Computed values

1. LuAlO3 (R-3c): r2SCAN+D3 average volume per atom 9.8 Å^3/atom
2. KCo2Te2 (Cmmm): r2SCAN+rVV10 largest atomic magnetic moment 2.01 μ_B, magnetisation μ_0M 0.00 T, energy of the lowest non-ferromagnetic order relative to the ferromagnetic state -37 meV per magnetic atom
3. tetragonal F4MnZn (I41md, no. 109): r2SCAN energy of the lowest non-ferromagnetic order relative to the ferromagnetic state -16 meV per magnetic atom
4. monoclinic ordered Cs0.5Rb1.5CuP (Pm, no. 6): r2SCAN calculated direct band gap 1.19 eV
5. orthorhombic ClSSm (Pmmn, no. 59): PBE average volume per atom 32.0 Å^3/atom
6. orthorhombic PdSe2Tl2 (Pbam, no. 55): rev-vdW-DF2 average volume per atom 25.8 Å^3/atom
7. CsAgF5 (P21): r2SCAN largest atomic magnetic moment 0.37 μ_B, magnetisation μ_0M 0.00 T, energy of the lowest non-ferromagnetic order relative to the ferromagnetic state -14 meV per magnetic atom
8. tetragonal AgCl3Cs (I4/mmm, no. 139): HSE06 calculated electronic band gap 0.00 eV
9. tetragonal Ba2S6Th (P42/nmc, no. 137): r2SCAN+rVV10 calculated electronic band gap 1.51 eV [measured: band gap = 2.46 eV (optical measurement)]
10. orthorhombic Ba2HfO6Re (Pmma, no. 51): r2SCAN average volume per atom 13.9 Å^3/atom
11. monoclinic O13V6 (Cm, no. 8): r2SCAN formation energy per atom -2.53 eV/atom [measured: O13V6 (C2/m): formation enthalpy = -1062 kcal/mol (298 K)]
12. tetragonal H7NaRh2 (I4/mmm, no. 139): r2SCAN net Bader charge of hydrogen -0.15 e
13. PbFCl-type ClEuO (P4/nmm, no. 129), U: 5, valence: 3: r2SCAN+U, with Eu³⁺ and U = 5 eV r2SCAN+U energy of the highest occupied 4f state -4.0 eV, bottom of the unoccupied 4f states (r2SCAN+U) 1.8 eV
14. orthorhombic AlO5ScSr2 (Ima2, no. 46): r2SCAN average volume per atom 13.7 Å^3/atom
15. PaO2I (P-3m1): r2SCAN+rVV10 magnetic moment 0.00 Bohr magnetons per atom
16. CsCoF4 (P-62m): r2SCAN+U largest atomic magnetic moment 3.08 μ_B, magnetisation μ_0M 0.00 T, energy of the lowest non-ferromagnetic order relative to the ferromagnetic state -94 meV per magnetic atom
17. Ba4As2O (Cmce): r2SCANh formation energy per atom -1.80 eV/atom
18. ThCr2Si2-type As2BaPd2 (I4/mmm, no. 139): PBE D_calc 7.65 g/cm³, cohesive energy per atom 3.81 eV/atom, N(E_F) 0.44 per eV per atom
19. Cs3FeO3 (C2/m): r2SCAN+U average volume per atom 23.5 Å^3/atom
20. Na2CoH5 (I4mm): r2SCAN magnetic moment 0.00 Bohr magnetons per atom
21. (CH4N2)(C2N2S4) (P1): r2SCAN+D4 D_calc 1.60 g/cm³, decomposition energy (negative if stable) 286 meV atom⁻¹
22. tetragonal Cl4CsMo (P4/mbm, no. 127): r2SCAN+rVV10 average volume per atom 29.2 Å^3/atom
23. rhombohedral CoNi3O8Tl (R-3m, no. 166): r2SCAN+rVV10 formation energy per atom -1.06 eV/atom
24. tetragonal F4MgO4P2 (I-4, no. 82): HSE06 calculated electronic band gap 7.70 eV
25. Pt2HgPo3 (P-3m1): r2SCAN+rVV10 formation energy per atom -0.24 eV/atom
26. trigonal BiLi7Pb (P3m1, no. 156), spin-paired calculation: r2SCAN average volume per atom 18.6 Å^3/atom
27. tetragonal CoPPd (P4/nmm, no. 129), (001) surface, spin-paired calculation: r2SCAN surface energy γ 1.47 J/m^2
28. orthorhombic AlIrTi (Pnma, no. 62): PBE D_calc 9.33 g/cm³, decomposition energy (negative if stable) 8 meV atom⁻¹, cohesive energy per atom 6.15 eV/atom, N(E_F) 0.54 per eV per atom
29. alpha-CsCl (Pm-3m): r2SCAN formation energy per atom -2.25 eV/atom [measured: formation enthalpy = -442.8 kJ/mol, or -2.295 eV/atom (298 K)]
30. Li2PtH4 (I4/mmm): r2SCAN average volume per atom 9.6 Å^3/atom
31. rhombohedral AlBiO3: DD-RSH-CAM with spin-orbit coupling calculated energy by which the lowest direct gap exceeds the band gap with the DD-RSH-CAM functional 0.00 eV
32. α-TiNBr (Pmmn): G0W0 with the Wannier-Mott model (from r2SCAN) lowest zero-momentum exciton energy E_X (G0W0/BSE) 1.46 eV